C₂LiNa₃O₆ [Cm] by PBEsol => E_f -1.79 eV atom⁻¹
NiAl₄ intermetallic [I4/m] by revPBE (remark: doubtful: it includes the strain energy of another functional's geometry) => E_f -0.18 eV atom⁻¹
rock-salt HfC [Fm-3m] by PBEsol => E_f -1.00 eV atom⁻¹ [experiment: formation enthalpy -218.8 kJ/mol]
ScGaN2 [C2/m] by PET-MAD-S 1.6 (machine-learned potential) => E_f -1.18 eV atom⁻¹
SSeSn [C2/m], two-dimensional (2D) nanosheet, thickness 1 layer by PBE+D3(BJ) => E_f -0.36 eV atom⁻¹
CLaLi₃Se [P3m1] by r2SCAN (remark: doubtful: it includes the strain energy of another functional's geometry) => E_f -0.71 eV atom⁻¹
Ag2GeS3 [Cmc21] by PET-MAD-S 1.6 (machine-learned potential) => E_f -0.32 eV atom⁻¹ [experiment: formation enthalpy -198 kJ/mol (298 K, EMF)]
silver antimonide (Ag₃Sb) [Pmm2] by LDA => E_f 0.09 eV atom⁻¹ [experiment: formation enthalpy 1.13 kJ/mol (powder, EMF of galvanic cells against temperature)]